DFT results

## W3MoS2Se6 (P3m1)
GFN1-xTB (tight binding) results
volume per atom: 18.5 Å3/atom

## ZrV4C3 (P63/mmc, no. 194), P = 5 GPa
PBEsol results
volume per atom: 10.8 Å3/atom

## TaWCo6 (P-6m2, no. 187), -2% [0001] uniaxial strain
EAM (force field) results
volume per atom: 12.1 Å3/atom

## CoFe (Imma, no. 74), +0.8% biaxial strain parallel to (001)
EAM (force field) results
volume per atom: 11.5 Å3/atom
lab value: unstrained CoFe (Pm-3m): volume 11.66 Å³/atom (diffraction)

## fcc Pd
SCAN results
volume per atom: 14.8 Å3/atom
lab value: volume 14.75 Å³/atom (diffraction)

## TiWO5 (Cc, no. 9)
PET-MAD-S 1.6 (machine-learned potential) results
volume per atom: 11.4 Å3/atom

## Mg2SnGeO6 (R3), +2% uniaxial strain along [11-20]
PBE results
volume per atom: 11.0 Å3/atom

## YSc2In2N5 (Imm2, no. 44)
PET-MAD-S 1.6 (machine-learned potential) results
volume per atom: 12.5 Å3/atom